LaV2Al20 (Fd-3m): calculated and measured properties

Volume
- calculated, RPBE: 17.24 Å³/atom
- calculated, vdW-DF-cx: 16.7 Å³/atom
- calculated, PBE+D3: 16.23 Å³/atom
- calculated, DFT (PBE): 16.9 Å³/atom
- calculated, r2SCAN+D3: 16.24 Å³/atom
- calculated, PBE0: 16.54 Å³/atom
- calculated, DFT-LDA: 16.12 Å³/atom
- calculated, revPBE+D3: 15.9 Å³/atom
- calculated, r2SCAN meta-GGA: 16.53 Å³/atom
- calculated, DFT (PBEsol): 16.52 Å³/atom
- calculated, rev-vdW-DF2: 16.8 Å³/atom
- calculated, HSE06 hybrid DFT: 16.62 Å³/atom
- calculated, r2SCAN+D4: 16.35 Å³/atom
- calculated, r2SCANh: 16.45 Å³/atom
- measured: 16.99 Å³/atom (diffraction)
- measured: 16.99 Å³/atom (293 K, diffraction)

Debye temperature
- calculated, B3LYP: 508 K
- calculated, LAK: 579 K
- calculated, DFT-LDA: 563 K
- calculated, optB86b-vdW: 545 K
- calculated, DFT (PBEsol): 557 K
- calculated, vdW-DF3-opt2: 545 K
- calculated, r2SCAN meta-GGA: 575 K
- calculated, HSE06 hybrid DFT: 560 K
- calculated, revPBE: 536 K
- calculated, revPBE+D3: 593 K
- calculated, rVV10: 549 K
- calculated, vdW-DF-cx: 552 K
- calculated, DFT (PBE): 542 K
- calculated, PBE+D3: 572 K
- measured: 430 K (CeCr2Al20-type cubic, powder, calorimetric, heat capacity)
- measured: 510 K (calorimetric, approximate value, specific heat)
- measured: 525 K (CeCr2Al20-type cubic, ceramic, calorimetric, heat capacity)

Lattice constant a
- calculated, DFT (PBEsol): 14.49 Å
- calculated, PBE0: 14.49 Å
- calculated, RPBE: 14.69 Å
- calculated, PBE+D3: 14.4 Å
- calculated, revTPSS: 14.48 Å
- calculated, DFT-LDA: 14.37 Å
- calculated, optB88-vdW: 14.62 Å
- calculated, revPBE+D3: 14.3 Å
- calculated, DFT (PBE): 14.6 Å
- calculated, HSE06 hybrid DFT: 14.51 Å
- calculated, vdW-DF-cx: 14.54 Å
- calculated, r2SCAN meta-GGA: 14.48 Å
- calculated, rev-vdW-DF2: 14.57 Å
- calculated, MS2: 14.49 Å
- measured: 14.622 Å (diffraction)
- measured: 14.622 Å (CeCr2Al20-type cubic, powder, 300 K, X-ray diffraction)
- measured: 14.623 Å (293 K, diffraction)